DFT results

Compound  Space group  Case  Method  Result  lab value
γ-GaSe  R3m  -  rev-vdW-DF2  calculated smallest direct gap 0.734 eV  band gap 2.1 eV (Photoluminescence)
monoclinic K2PbI4  No. 12  at the lattice parameters of Rb2PbI4  PBEsol  calculated smallest direct gap 2.413 eV  -
Ba3SrGe2S8  Pm  on the lattice of Ba3SrGe2Se8  HSE06  calculated smallest direct gap 3.519 eV  -
monoclinic elemental fluorine  No. 12  pressure: 3 GPa  r2SCAN+rVV10  calculated smallest direct gap 2.712 eV  -
monoclinic In2AlGaS4  No. 8  under biaxial strain of -0.5% in the (010) plane  HSE06  calculated smallest direct gap 1.953 eV  -
tetragonal ordered Mg0.5Zn0.5O  No. 141  -  AM05  calculated smallest direct gap 3.158 eV  Mg0.5Zn0.5O (alloy, P63mc): band gap 4.5 eV (film)
monoclinic antimony sesquioxide  No. 14  (010) in-plane biaxial strain of -3.6%, no out-of-plane cell relaxation  DD-RSH-CAM  calculated smallest direct gap 3.765 eV  unstrained Sb2O3 (orthorhombic, Pccn): optical gap 3.3 eV
Mg4Se3O  P-43m  on the lattice of Mg4Te3O  r2SCAN+rVV10  calculated smallest direct gap 1.396 eV  -
BiSc3In2N6  P3m1  -  HSE06  calculated smallest direct gap 2.292 eV; hole mass (harmonic mean over directions) 0.752 m_e  -
orthorhombic TlInZnSiTe4  No. 23  [100] axis strained uniaxially by +1.5%  LAK  calculated smallest direct gap 0.654 eV  -
Mg2Hg2SSe3  P3m1  on the lattice of Cd2Hg2SSe3  HISS+SOC  calculated smallest direct gap 1.165 eV  -
wurtzite ZnO  P63mc  -  TASK  calculated smallest direct gap 2.125 eV  band gap 3.44 eV